| Compound | Space group | Theory | Formation energy per atom [eV atom⁻¹] | experimental value |
|---|---|---|---|---|
| Sr4Pd3P | Pmm2 | r²SCAN | -0.77 | - |
| Ca2AgZn2P3 | P63/mmc | r²SCAN | -0.82 | - |
| Sc5Pb3 | P63/mcm | r²SCAN | -0.60 | formation enthalpy -490.4 kJ/mol, or -0.6353 eV/atom (high-temperature direct synthesis calorimetry) |
| CsRbGa2As2O7 | Imm2 | r²SCAN | -1.83 | - |
| RuPdAl2 | P4/mmm | r²SCAN | -0.90 | - |
| CdVBr4 | C2/m | r2SCAN+U+rVV10 | -1.12 | - |
| CrRe2Se4 | P1 | r²SCAN | -0.48 | - |
| Fe4S5 | P4/n | r2SCAN+rVV10 | -0.54 | - |
| Sc3BiAsO | P21/m | r²SCAN | -1.81 | - |
| Zr6CBi | R-3 | r²SCAN | -0.38 | - |
| Ba4CaH10 | R-3m | r²SCAN | -0.58 | - |
| Y5GeSe5 | C2/m | r2SCAN+rVV10 | -2.02 | - |